First-principles data

- Ru4FeIr4 (No. 139): r²SCAN near-Fermi-level density of states (DOS, window half-width ≈ 0.2 eV) 0.962 states/eV per atom, spin polarisation in the vicinity of the Fermi level -17.23 %, maximum local spin moment 3.005 μ_B
- Mo2V2S5Se3 (No. 1), Sc dopant on a Mo site (next to 3 S and 3 Se), 1 of 4 replaced: r²SCAN+D3(BJ)-ATM spin polarisation in the vicinity of the Fermi level 3.94 %, net spin magnetic moment per cell 4.102 μ_B, maximum local spin moment 0.883 μ_B
- Sc2Pt5Zn (100) (No. 55), film 8.3 angstroms in thickness: r²SCAN+SOC near-Fermi-level density of states (DOS, window half-width ≈ 0.2 eV) 0.364 states/eV per atom
- La2Ir4AlSn3 (No. 115), Cd dopant on an Al site, 1 of 4 replaced: PET-OMAD-S (machine-learned potential) substitution energy 0.98 eV
- brownmillerite Ca2Al2O5, Cd dopant on an Al site (4-fold site), 1 of 8 replaced: N12 (remark: doubtful: it includes the strain energy of another functional's geometry) substitution energy 7.18 eV
- Ti8Zn (001) (No. 139), film 3.9 angstroms in thickness: r²SCAN ionization potential (IP) 3.66 eV
- Ga4Al4As7Sb (No. 8), neutral vacant Ga site (site 2 of 4), vs. pure elements, 32 atoms/cell: r²SCAN E_f 3.07 eV
- Ru5Co (10-10) (No. 155), film 5.3 angstroms in thickness: PET-OMat-S (machine-learned potential) surface energy σ 3.10 J m-2
- LaTiGe3 (P63/mmc), Gd substituting for La, 1 in 6: r²SCAN substitution energy 0.63 eV
- Sr3Cu2Ga7 (C2/m), (100) surface, 4.6 Å film: HSE electron work function 3.22 eV
- ZnSiO3 ilmenite, Cr dopant on a Si site, 1 of 8 replaced: HSE computed HOMO-LUMO gap 2.338 eV, net spin magnetic moment per cell 2 μ_B, maximum local spin moment 2.034 μ_B
- NbRuGe (P-6m2), neutral Ru vacancy, 36-atom cell, from the pure elements: vdW-DF3-opt2 (remark: doubtful: it includes the strain energy of another functional's geometry) E_f 2.32 eV
- AuCuF6 (P21/c), (110) surface, 8.6 Å film: r²SCAN surface energy σ 0.52 J m-2
- Ta4WRu3 (No. 139), neutral vacant Ta site, vs. pure elements, 32 atoms/cell: GGA-PBEsol E_f 2.02 eV
- SrRhSn (100) (No. 129), film 9.0 angstroms in thickness: GGA-PBEsol surface energy σ 0.77 J m-2
- 4Ha-TaSe2, Re dopant on a Ta site (site 3 of 3), 1 of 12 replaced: r²SCAN near-Fermi-level density of states (DOS, window half-width ≈ 0.4 eV) 0.584 states/eV per atom
- MoTe2 (No. 187), 2D sheet, layer count 1: DFT-LDA CBM effective mass 0.52 m_0
- KAuC2 (No. 131): rMS-RPBEl CBM effective mass 0.32 m_0
- Fe2Al (110) (No. 139), film 10.1 angstroms in thickness: HISS (remark: doubtful: it includes the strain energy of another functional's geometry) surface energy σ 1.75 J m-2
- LiBeN (No. 14), As dopant on a N site, 1 of 16 replaced: MS0 computed largest energy gap near the Fermi level 2.823 eV, computed HOMO-LUMO gap 2.823 eV
- Cu3Nb2O8 (P-1): HISS (remark: not the ground state; doubtful) computed largest energy gap near the Fermi level 3.903 eV; vs measured: Cu3Nb2O8 (P-1): band gap = 2.5 eV (film, 145 nm, 295 K, UV-vis absorption edge)
- KIrS2 (P-3m1), (11-20) surface, 11.0 Å film: optB88-vdW ionization potential (IP) 3.53 eV
- Ir2Rh (I41/amd), (001) surface, 17.2 Å film: optB86b-vdW near-Fermi-level density of states (DOS, window half-width ≈ 0.2 eV) 1.105 states/eV per atom
- PbGe3STe2Se (No. 8): WC atomic volume 24.9 Å^3/atom
- InSnI3 (No. 148): r²SCAN harmonic mean of the directional hole effective masses 0.378 m_0
- MgNi2Pd2Ag4 (No. 71): GGA-PBEsol atomic volume 14.7 Å^3/atom
- K2SbBr5 (C2), (100) surface, 11.8 Å film: HSE computed band gap Eg 3.11 eV
- r-TiAl2, W dopant on an Al site (next to 8 Al and 4 Ti), 1 of 16 replaced: HSE near-Fermi-level density of states (DOS, window half-width ≈ 0.4 eV) 0.357 states/eV per atom
- Mn5Rh (No. 189): OFR2 near-Fermi-level density of states (DOS, window half-width ≈ 0.2 eV) 1.241 states/eV per atom
- Nb4GaTe6Se2 (Imm2), neutral Nb vacancy (next to 3 Nb, 1 Se and 5 Te), 26-atom cell, from the pure elements: SevenNet-l3i5 (machine-learned potential) E_f 1.88 eV
- BaCaSi (Pnma), (010) surface, 12.5 Å film: GGA-PBEsol surface energy σ 0.73 J m-2
- Ti2TaRu4Al (No. 160), Nb dopant on a Ta site, 1 of 4 replaced: GGA-PBEsol substitution energy 0.32 eV